{"formula": "ordered Ge0.125Si0.875", "sg": "P-43m, no. 215", "xc": "r²SCAN+rVV10", "formation energy [eV per atom]": 0.00}
{"formula": "ZnBeTe2", "sg": "I-42d, no. 122", "xc": "r²SCAN+rVV10", "formation energy [eV per atom]": -0.49}
{"formula": "Zr2GaN", "sg": "P63/mmc, no. 194", "xc": "DFT-r2SCAN", "formation energy [eV per atom]": -1.27}
{"formula": "Ca5Si2N6", "sg": "C2/m, no. 12", "xc": "DFT-r2SCAN", "formation energy [eV per atom]": -1.33}
{"formula": "FeCo4Al", "sg": "C2/m, no. 12", "xc": "DFT-r2SCAN", "formation energy [eV per atom]": -0.20}
{"formula": "Si29Te", "sg": "I-4, no. 82", "xc": "DFT-r2SCAN", "formation energy [eV per atom]": 0.07}
{"formula": "Ba2CaCu2Si2", "sg": "R-3m, no. 166", "xc": "r²SCAN+rVV10", "formation energy [eV per atom]": -0.36}
{"formula": "La2Ni2Ga", "sg": "Immm", "xc": "DFT-r2SCAN", "formation energy [eV per atom]": -0.45}
{"formula": "Pr2Te3O12", "sg": "P-3m1, no. 164", "xc": "DFT-r2SCAN", "formation energy [eV per atom]": -1.85}
{"formula": "Gd3NbO7", "sg": "Cmcm", "xc": "r²SCAN+rVV10", "formation energy [eV per atom]": -3.62}
{"formula": "Sc3O", "sg": "R-3m", "xc": "DFT-r2SCAN", "formation energy [eV per atom]": -1.53}
{"formula": "Mo7Tc2Sn", "sg": "Cmcm", "case": "no spin", "xc": "r²SCAN+rVV10", "formation energy [eV per atom]": 0.02}
{"formula": "Ru2PtGa4", "sg": "Amm2, no. 38", "xc": "DFT-r2SCAN", "formation energy [eV per atom]": -0.40}
{"formula": "RuOsS4", "sg": "P21/c, no. 14", "xc": "r²SCAN+rVV10", "formation energy [eV per atom]": -0.64}
{"formula": "Mg2In3", "sg": "Cmmm", "xc": "r²SCAN+rVV10", "formation energy [eV per atom]": -0.12}
{"formula": "LaMn2AuTe2O12", "sg": "C2/c, no. 15", "xc": "r²SCAN+U", "formation energy [eV per atom]": -1.68}
{"formula": "La16O23(O2)", "sg": "P1, no. 1", "xc": "DFT-r2SCAN", "formation energy [eV per atom]": -3.58}
{"formula": "MnRhTe4", "sg": "P21/m, no. 11", "xc": "DFT-r2SCAN", "formation energy [eV per atom]": -0.39}
{"formula": "WNi8Sb", "sg": "R-3m, no. 166", "xc": "DFT-r2SCAN", "formation energy [eV per atom]": 0.02}
{"formula": "AlSiCN", "sg": "P3m1, no. 156", "xc": "r²SCAN+rVV10", "formation energy [eV per atom]": -0.97}
{"formula": "Ni8Ge8Te7SeO48", "sg": "P312, no. 149", "xc": "r²SCAN+U", "formation energy [eV per atom]": -1.40}
{"formula": "indium(III) selenide", "sg": "R3m, no. 160", "xc": "DFT-r2SCAN", "formation energy [eV per atom]": -0.69, "experiment": "formation enthalpy -275.8 kJ/mol (recommended value from an assessment of experiments)"}
{"formula": "V4TcRu", "sg": "Cmmm, no. 65", "xc": "DFT-r2SCAN", "formation energy [eV per atom]": -0.40}
{"formula": "orthorhombic PrVO3", "xc": "r²SCAN+U", "formation energy [eV per atom]": -3.20}